Computed values

According to r²SCAN, Ba$_2$LaInN (Cmcm) has a formation energy of -0.8 eV per atom.
At the r²SCAN level, Cs$_2$VOF$_5$ (I4mm) shows a net magnetic moment of 0.0 μB per atom.
According to linear response in PBEsol, LaBe$_2$Al (R3m) has an electron-phonon coupling λ of 0.40.
At the r2SCAN+rVV10 level, HgSiSe$_3$ (I$\bar{4}$2d) shows a calculated Kane energy of the transition across the least direct gap of 5.50 eV and a calculated height of the onset of absorption above the band gap of 0.15 eV.
At the isotropic Eliashberg theory in PBEsol level, MgIn$_3$ (Pm$\bar{3}$m) shows a superconducting temperature by isotropic Eliashberg theory of 1.0 K.
According to r²SCAN, Pb$_2$YSbO$_6$ (R3) has a volume of 15 Å³ per atom. In the lab, Pb2YSbO6 (C2/c) shows a volume of 14.33 Å³/atom (300 K, diffraction).
According to r²SCAN, GaAlW$_2$O$_8$ (Cm) has an energy above competing phases of 1 meV/atom.
According to HSE, rhombohedral BiAlO3 (R3c) has an electronic permittivity of 5.10, a lowest optical vibration at Γ of 69 cm⁻¹ and a highest vibration at Γ, with the longitudinal shift of 755 cm⁻¹.